Simulation summary

Compound; Symmetry; Case; observed; Theory; Remark; Result
rhombohedral Al1 O24 P6 Ta3; #146; at a temperature of 300 K; -; r²SCAN; -; "percent of heat-carrying phonon scattering due to four-phonon processes 12; percentage contribution of tunneling to thermal conductivity 34"
monoclinic Au1 Ge5 Te4; #8; 197Au Mössbauer spectroscopy; -; r2SCAN+rVV10; -; "gold quadrupole splitting Δ -1.35 mm/s; electric field gradient Vzz at Au -12.7 ×10²¹ V/m²; EFG asymmetry parameter η at the Au site 0.07"
tetragonal La1 Pd2 Sb1 Sn1; #129; -; -; r²SCAN; -; universal anisotropy index (5G_V/GR + KV/KR − 6) 0.27
zinc-blende silver monoiodide; -; structure relaxed with r2SCAN+rVV10; band gap 2.85 eV (γ); G0W0 from r2SCAN; -; calculated energy band gap 3.11 eV
tetragonal Au1 Ca5 Ga4; #123; -; -; r²SCAN; -; "electric field gradient Vzz at Au -3.99 ×10²¹ V/m²; EFG asymmetry parameter η at the Au site 0.00; size of the Au NMR quadrupolar coupling CQ 52.7 MHz; max. NQR freq. (Au) 26.4 MHz"
MnPt12In3; P4/mmm; -; -; r2SCAN with spin–orbit coupling; -; "orbital magnetic moment of manganese with spins along c 0.029 Bohr magnetons; orbital moment μL of Mn with magnetisation parallel to [110] 0.031 Bohr magnetons"
monoclinic As2 B1 Cs3; #15; -; -; r2SCAN with spin–orbit coupling; -; "intrinsic thermopower along the most conductive direction at 900 K -1024 μV K⁻¹; thermoelectric power of the undoped crystal along its second-best conducting axis at 900 K -1008 μV K⁻¹; thermoelectric power of the undoped crystal along its least conducting principal axis at 900 K -974 μV K⁻¹"
orthorhombic Ag1 O7 Se2 Ta1; #63; -; band gap 3.55 eV (powder, 295 K, diffuse reflectance); GW (G0W0 from r2SCAN); -; calculated energy band gap 4.61 eV
orthorhombic B4 Cr2 Nb1; #71; -; -; r2SCAN with spin–orbit coupling; -; "Cr orbital magnetic moment (spin quantization axis along [1 −0.52 0]) -0.007 Bohr magnetons; orbital magnetic moment of chromium with spins along c -0.005 Bohr magnetons"
Ni₂In/germanium(111) contact; -; -; -; r²SCAN; -; interface energy -0.45 J/m^2
In₀.₅₆₂₅Al₀.₂₅Ga₀.₁₈₇₅P/In₀.₄₃₇₅Al₀.₃₁₂₅Ga₀.₂₅P heterojunction, coherently strained to (110)-oriented GaAs; -; -; -; HSE06 with spin–orbit coupling; -; "CBO (In₀.₄₃₇₅Al₀.₃₁₂₅Ga₀.₂₅P relative to In₀.₅₆₂₅Al₀.₂₅Ga₀.₁₈₇₅P) 0.003 eV; calculated band gap of In₀.₅₆₂₅Al₀.₂₅Ga₀.₁₈₇₅P 2.153 eV; calculated band gap of In₀.₄₃₇₅Al₀.₃₁₂₅Ga₀.₂₅P 2.236 eV"
AgFe3(SO4)2(OH)6; R-3m; at 300 K; -; r2SCAN+U; -; "median mean free path of heat carriers 2.4 nm; median group speed of heat-conducting phonon modes 1.9 km/s; median relaxation time τ of the heat carriers 1.4 ps"
film of bismuth telluride (0001) [R3̄m] on lead iodide (0001) [P6₃mc] [4H polytype]; -; -; -; r2SCAN+rVV10 with HSE06 band edges; -; "VBO (Bi₂Te₃ relative to PbI₂) 1.06 eV; CBO (Bi₂Te₃ relative to PbI₂) -0.90 eV"
orthorhombic Co1 Fe2 Pt5; #55; -; -; r²SCAN; -; electric field gradient Vzz at Fe -0.83 ×10²¹ V/m²
trigonal Ag1 Mo1 O6 Te1; #163; -; -; r2SCAN shifted to the HSE06 gap; -; direct optical absorption coefficient α at λ = 589 nm 23 per μm
hexagonal Au1 Cu1 Y1; #187; -; -; r²SCAN; -; "electric field gradient Vzz at Au 32.6 ×10²¹ V/m²; EFG asymmetry parameter η at the Au site 0.00; size of the Au NMR quadrupolar coupling CQ 431 MHz; max. NQR freq. (Au) 216 MHz"
tetragonal Au1 N1 Sc1 Y2; #123; -; -; r²SCAN; -; "electric field gradient Vzz at Au 26.8 ×10²¹ V/m²; EFG asymmetry parameter η at the Au site 0.00; size of the Au NMR quadrupolar coupling CQ 354 MHz; max. NQR freq. (Au) 177 MHz"
rhombohedral Li₃VO₄·6H₂O; #146; -; -; r²SCAN; -; "Li RMS displacement per axis at 0 K 0.089 angstrom; V RMS displacement per axis at 0 K 0.045 angstrom; O RMS displacement per axis at 0 K 0.071 angstrom; H RMS displacement per axis at 0 K 0.130 angstrom"
pyrite-type platinum dibismuthide; -; -; -; r2SCAN+rVV10; -; "electric field gradient Vzz at Pt -3.07 ×10²¹ V/m²; EFG asymmetry parameter η at the Pt site 0.00"
La2Rh3IrGe4; P-4m2; -; -; r²SCAN; -; "electric field gradient Vzz at Ir -6.71 ×10²¹ V/m²; EFG asymmetry parameter η at the Ir site 0.00"
monoclinic Nb2 O15 P4; #4; conduction electrons; -; HSE06 with spin–orbit coupling; The electrons are so heavy that they may hop rather than move in bands, which the calculation assumes; thermopower at 300 K for a doping level of 1e+21 cm⁻³ -71 μV K⁻¹
monoclinic I2 Pu1 S2; #12; -; -; r2SCAN+rVV10; -; hull distance 1 meV atom⁻¹
Zn2Ti3O8; P4332; electrons; -; r2SCAN with spin–orbit coupling; -; thermopower at 900 K for a doping level of 1e+21 cm⁻³ -89 μV K⁻¹
trigonal Al3 Ge2 O14 Sb1 Sr3; #150; arsenic replacing germanium, Δμ at the growth limit of lowest defect ΔHf; -; r2SCAN with HSE06 band edges; -; formation energy with the Fermi level at midgap -0.03 eV
trigonal Ca1 Sr2 Te3; #164; holes; -; r2SCAN with spin–orbit coupling; -; maximum S²σ/τ at 900 K 23 ×10¹⁰ W/(m K² s)
tetragonal Li2 Mg1 Pa1 S4; #119; -; -; r²SCAN; -; magnetic moment per atom 0.00 μB per atom
PuNF; R-3m; -; -; HSE06; -; calculated smallest direct gap 1.67 eV
Ca4BiSe2; Cmcm; -; -; r2SCAN+rVV10; -; "dNN(Ca–Se) 2.86 angstrom; dNN(Ca–Bi) 3.18 angstrom"
orthorhombic Mn1 Ni1 Pt1 Rh1; #47; -; -; r2SCAN with spin–orbit coupling; -; "magnetic anisotropy energy density 1.41 MJ/m³; anisotropy energy E_ani 0.24 meV per magnetic atom; magnetic anisotropy field HK 13 T; dimensionless magnetic hardness (κ) 4.73; theoretical maximum energy product 16 kJ/m³"
cubic magnesium monoxide; #225; hafnium replacing magnesium, Δμ at the growth limit of lowest defect ΔHf; -; r2SCAN with HSE06 band edges; -; formation energy with the Fermi level at midgap -0.84 eV
antiperovskite Mn₃IrN; -; -; -; r2SCAN with spin–orbit coupling; -; "magnetic anisotropy energy density 10.4 MJ/m³; anisotropy energy E_ani 1.3 meV per magnetic atom"
Ba3LaAu2Ga6; P6/mmm; -; -; r²SCAN; -; "electric field gradient Vzz at Au 47.1 ×10²¹ V/m²; EFG asymmetry parameter η at the Au site 0.00; size of the Au NMR quadrupolar coupling CQ 623 MHz; max. NQR freq. (Au) 311 MHz"